DFT results

Calculations on Mg2 S1 Te3 Zn2 (Pm, #6) (+1.6% isotropic strain within the (001) plane) with DFT-PBEsol yield an a-axis length of 7.480 angstrom, a cell parameter along the b axis of 4.340 angstrom, a unit cell dimension c of 7.449 angstrom, a calculated density of 4.325 g/cc, a ⟨d_NN⟩ of 2.564 angstrom and a shortest Mg nearest-neighbour distance of 2.490 angstrom. With PBE+U, we obtain for Gd1 Pr1 S3 (Cmcm, #63) an a-axis length of 3.952 angstrom, a cell parameter along the b axis of 12.94 angstrom and a unit cell dimension c of 9.687 angstrom. With DFT-PBE, we obtain for Ba1 Hf2 O6 Sr1 (I4/mmm, #139) an a-axis length of 5.913 angstrom, a unit cell dimension c of 8.361 angstrom, a calculated density of 7.703 g/cc and a ⟨d_NN⟩ of 2.263 angstrom. With DFT-r2SCAN, we obtain for B4 C4 Lu1 Y1 (P4/m, #83) an a-axis length of 5.318 angstrom, a unit cell dimension c of 3.519 angstrom, a calculated density of 5.925 g/cc and a ⟨d_NN⟩ of 1.743 angstrom. With DFT-PBEsol, we obtain for Co9PtNi2 (P4/mmm) (+3% biaxial strain in the (001) plane) an a-axis length of 3.625 angstrom, a unit cell dimension c of 10.09 angstrom, a calculated density of 10.56 g/cc, a ⟨d_NN⟩ of 2.452 angstrom, a shortest Ni nearest-neighbour distance of 2.433 angstrom and a largest Ni–ligand distance in the first coordination shell of 2.563 angstrom. Calculations on Ge1 Ru2 (P63/mmc, #194) (pressure: 4.5 GPa) with DFT-r2SCAN yield an a-axis length of 4.276 angstrom, a unit cell dimension c of 5.220 angstrom, a calculated density of 11.04 g/cc and a ⟨d_NN⟩ of 2.516 angstrom. With PBE+D3(BJ), we obtain for palladium disulfide (Pbca, #61) (uniaxial strain ε = -3% along [001]) an a-axis length of 5.552 angstrom, a cell parameter along the b axis of 5.608 angstrom, a unit cell dimension c of 6.867 angstrom, a calculated density of 5.298 g/cc and a largest S–ligand distance in the first coordination shell of 2.354 angstrom. In the lab, PdS2 (Pbca) shows a = 5.46, b = 5.541, c = 7.531 Å (powder, on the paper's own axes). In the lab, unstrained PdS2 (Pbca) shows a density of 4.91 g/cm³. Calculations on sulvanite-type copper tantalum selenide (uniaxial strain ε = -1% along [111]) with DFT-PBE yield an a-axis length of 5.710 angstrom, a calculated density of 6.131 g/cc, a ⟨d_NN⟩ of 2.461 angstrom, a shortest Ta nearest-neighbour distance of 2.460 angstrom and a largest Ta–ligand distance in the first coordination shell of 2.461 angstrom. In experiments on unstrained Cu3TaSe4 (P-43m), a = 5.662 Å (powder, X-ray diffraction).